When tetragonal HgTcF6 (space group P4/m) is calculated with DFT-r2SCAN, the computed least direct gap is 1.47 eV.
We ran r2SCAN+U on monoclinic Co2Ga2O5 (space group C2/m) and found that its computed least direct gap is 1.59 eV.
When triclinic Sr2N3 (space group P1) is calculated with DFT-r2SCAN, the computed least direct gap is 0.20 eV.
When trigonal CsCaBiCl6 (space group P312) is calculated with DFT-HSE06, the computed least direct gap is 5.11 eV and the computed band gap with spin-orbit coupling is 3.88 eV.
When Sr3PbO4 (space group Pm-3m) is calculated with DFT-HSE06, the computed least direct gap is 2.18 eV.
When Tl2Hg3S4 (space group Ibam) is calculated with DFT-HSE06, the computed least direct gap is 1.54 eV.
When tetragonal Cs2KCuO2 (space group P42/mnm) is calculated with DFT-HSE06, the computed least direct gap is 2.58 eV.
When orthorhombic Cs3Au3Sb2 (space group Cmme) is calculated with DFT-HSE06, the computed least direct gap is 1.60 eV.
When orthorhombic Cd2OS (space group Pmn21) is calculated with DFT-HSE06, the computed least direct gap is 0.85 eV, the density is 5.61 g/cm³ and the energy above competing phases is 69 meV/atom.
When trigonal SrZn2P2 (space group P-3m1) is calculated with LAK, the computed least direct gap is 1.61 eV. Experiment gives it a smallest direct gap of 1.89 eV (powder, diffuse reflectance).
When YAuO2 (space group R-3m) is calculated with DFT-HSE06, the computed least direct gap is 3.58 eV.
When triclinic Cs34Sr7S24 (space group P1) is calculated with DFT-HSE06, the computed least direct gap is 2.90 eV.
We ran HSEsol on orthorhombic K2PtS2 (space group Immm) and found that its computed least direct gap is 3.07 eV and its density is 4.77 g/cm³.
When triclinic CuPtF6 (space group P-1) is calculated with r2SCAN+rVV10, the computed least direct gap is 0.85 eV.
We ran DFT-HSE06 on ThTiO4 (space group I41/amd) and found that its computed least direct gap is 5.73 eV.
We ran DFT-HSE06 on TlAgF6 (space group P4212) and found that its computed least direct gap is 3.29 eV.
We ran r2SCAN+U on double perovskite Ca2CrSbO6 and found that its computed least direct gap is 2.29 eV.
When orthorhombic K2AuSb (space group Cmcm) is calculated with HSEsol, the computed least direct gap is 1.50 eV, the computed band gap with spin-orbit coupling is 1.30 eV, the density is 4.98 g/cm³ and the energy above competing phases is -40 meV/atom.
When CsSnCl3 (space group R3m) is calculated with DFT-HSE06, the computed least direct gap is 1.70 eV. As measured, CsSnCl3 (cubic perovskite, Pm-3m) has a band gap of 2.83 eV (powder, 300 K, UV-visible diffuse reflectance).
When orthorhombic InThF7 (space group Pmmm) is calculated with DFT-HSE06, the computed least direct gap is 7.42 eV, the density is 5.16 g/cm³ and the energy above competing phases is 37 meV/atom.
We ran DFT-HSE06 on triclinic Na3NCl6 (space group P-1) and found that its computed least direct gap is 4.27 eV.
We ran r2SCAN+rVV10 on tetragonal perovskite potassium chromium trifluoride and found that its computed least direct gap is 1.44 eV.
When Rb4HgCl6 (space group Im-3m) is calculated with DFT-HSE06, the computed least direct gap is 4.32 eV.
When rhombohedral Cu3SbS3 (space group R-3) is calculated with DFT-r2SCAN, the computed least direct gap is 1.14 eV. Experiment gives Cu3SbS3 (I-43m) a band gap of 1.0 eV (approximate).